Computed values

We ran DFT-HSE06 on a nanosheet of Sn2ZrHfSe8 (same cell size and shape as HfZrSn2S8) and found that its calculated band gap E_g is 1.08 eV.
When MoTaO4 [P21/c, monoclinic] is calculated with MACE-MPA-0 (machine-learned potential), the G_H is 104.2 GPa, the polycrystalline Young's modulus (Hill) is 271.1 GPa, the Poisson's ratio (Hill) is 0.301, the polycrystalline P-wave velocity is 6.652 km/s, the transverse sound velocity v_t of the polycrystalline aggregate is 3.548 km/s and the elastic Debye temperature θ_D is 524.3 K.
We ran DFT-PBE on a sheet of TaS2 and found that its electronic DOS in a window of about ±0.2 eV centered on the Fermi energy is 0.760 states/eV per atom.
We ran DFT-PBEsol on TiZrMgO5 [Amm2, orthorhombic] and found that its calculated minimum vertical band gap is 3.203 eV.
We ran SevenNet-l3i5+D3(BJ) (machine-learned potential) on Al6TeSe2S3 [Cm, monoclinic] and found that its cell volume per atom is 24.4 Å³/atom.
When CsCl-type MnHg [Pm-3m, cubic] (under uniaxial strain of +1% in the [001] direction) is calculated with DFT-PBE, the magnetic moment per atom is 0.00 μB/atom.
We ran rigid-ion Morse (force field) on pyrite-type SnO2 [Pa-3] and found that its G_H is 129.2 GPa, its polycrystalline Young's modulus (Hill) is 326.4 GPa, its second-order elastic constant C11 is 417.8 GPa, its second-order elastic constant C12 is 136.1 GPa, its second-order elastic constant C44 is 121.9 GPa and its Poisson's ratio (Hill) is 0.263. Measurements on SnO2 (P42/mnm) find a shear modulus of 101.7 GPa, a Young's modulus of 263 GPa (298 K) and a Poisson's ratio of 0.29 (single crystal, Voigt-Reuss-Hill average of ultrasonic elastic constants).
When MnLaO3 [Pm-3m, cubic] is calculated with DFT-r2SCAN, the electronic DOS in a window of about ±0.2 eV centered on the Fermi energy is 0.101 states/eV per atom, the spin polarization near E_F is 99.84 % and the maximum local spin moment is 3.727 Bohr magnetons. Experimentally, MnLaO3 (orthorhombic, Pnma) has an ordered moment of 3.7 μB (for Mn, 4.2 K).